First-principles data

| Compound | Symmetry | Case | Theory | Remark | Result | lab value |
|---|---|---|---|---|---|---|
| chalcopyrite ZnSiP$_2$ | - | platinum dopant on a zinc site (PtZn), 12.5% Pt doping | PBEsol | - | computed widest gap near the Fermi level 0.733 eV; computed gap between filled and empty levels 0.000 eV | undoped ZnSiP2 (I-42d): band gap 2.14 eV (124 K, pseudodirect or indirect, weak, E perpendicular to c, possibly defect-related, absorption) |
| YScN$_2$ | C2/m | neutral yttrium-site vacancy (VY) (site 1 of 2), 32-atom host supercell | HSE06 | - | computed widest gap near the Fermi level 1.524 eV; computed gap between filled and empty levels 0.000 eV | - |
| Cu$_2$ZnSiS$_4$ | Pc | bromine dopant on a sulfur site (BrS) (site 2 of 4), substituted fraction x = 1/16 | r2SCAN+D3(BJ)-ATM | - | computed widest gap near the Fermi level 0.791 eV; computed gap between filled and empty levels 0.791 eV | undoped Cu2ZnSiS4 (wurtz-stannite, Pmn21): band gap 2.97 eV (300 K, indirect) |
| Ca$_3$V$_2$O$_8$ | C2/m | magnesium dopant on a vanadium site ($\mathrm{Mg_{V}}$), substituted fraction x = 1/8 | HSE06 | - | computed widest gap near the Fermi level 2.224 eV; computed gap between filled and empty levels 2.224 eV; net spin moment of the cell 3 μB; largest spin moment on one atom 0.804 μB | undoped Ca3V2O8 (R3c): optical gap 3.5 eV (fundamental absorption boundary, optical absorption) |
| GaAs | P4$_2$/mnm | germanium dopant on an arsenic site (GeAs), substituted fraction x = 1/16 | HSE06 | - | computed widest gap near the Fermi level 1.140 eV; computed gap between filled and empty levels 0.000 eV | undoped GaAs (cubic, F-43m): band gap 1.35 eV |
| Li2O | Pnma | Ag substituting for Li (3-fold site), 1 in 32 | HSE06 | - | computed widest gap near the Fermi level 5.376 eV; computed gap between filled and empty levels 5.376 eV | undoped Li2O (Fm-3m): band gap 8.0 eV |
| Li2CaMgCl6 | R3 | Ag substituting for Mg, 1 in 4 | PBEsol | - | computed widest gap near the Fermi level 4.563 eV; computed gap between filled and empty levels 0.000 eV | - |
| In3Ga3N5As | P3m1 | P substituting for N (site 2 of 5), 1 in 20 | r2SCAN50+SOC | doubtful | computed widest gap near the Fermi level 1.490 eV; computed gap between filled and empty levels 1.490 eV | - |
| Al$_5$P$_4$Sb | I$\bar{4}$ | neutral antimony-site vacancy (VSb), 40-atom host supercell | PBEsol | - | computed widest gap near the Fermi level 0.765 eV; computed gap between filled and empty levels 0.191 eV | - |
| Sc$_3$In$_2$Al$_3$N$_8$ | P2/m | tin dopant on an aluminum site (SnAl) (site 1 of 2), substituted fraction x = 1/6 | r2SCAN | - | computed widest gap near the Fermi level 2.096 eV; computed gap between filled and empty levels 0.000 eV | - |
| MgZnSeTe | R3m | Bi substituting for Se, 1 in 16 | HSE06 | - | computed widest gap near the Fermi level 1.243 eV; computed gap between filled and empty levels 0.881 eV; net spin moment of the cell 1 μB; largest spin moment on one atom 0.282 μB | - |
| SrY$_2$F$_8$ | P4/mmm | neutral fluorine-site vacancy (VF), 33-atom host supercell | r2SCAN | - | computed widest gap near the Fermi level 5.561 eV; computed gap between filled and empty levels 1.230 eV | - |